| compound | space group | case | theory | average volume per atom [Å³/atom] | measured |
|---|---|---|---|---|---|
| copper oxide CuO | R3m, no. 160 | +1.6% biaxial strain parallel to (0001) | SevenNet-0 (machine-learned potential) | 12 | unstrained CuO (C2/c): volume 10.13 Å³/atom (diffraction) |
| AgAsF4 | Pmn21, no. 31 | - | DFT (PBEsol) | 13 | - |